DFT results

| Compound | Space group | Case | Theory | Remark | Result | lab value |
|---|---|---|---|---|---|---|
| rocksalt boron nitride | - | - | rVV10 | - | cell volume per atom 5 Å³ per atom | BN (F-43m): volume 5.91 Å³/atom (diffraction) |
| magnesium lead selenide MgPbSe2 | P4mm | at 2 GPa | rVV10 | doubtful | DOS within ~0.2 eV of EF 0.040 states/eV per atom | - |
| lead magnesium molybdenum oxide Pb2MgMoO6 | Fm-3m | - | MACE-MPA-0 (machine-learned potential) | - | incompressibility 132 GPa | - |
| potassium lanthanum hafnium oxide KLaHf2O6 | Fm-3m | on the lattice of KLaTi2O6 | GGA-PBEsol | - | mean nearest-neighbor separation 2.104 Å; mean distance d_avg of the 6 nearest atoms from the Hf site 1.943 Å | - |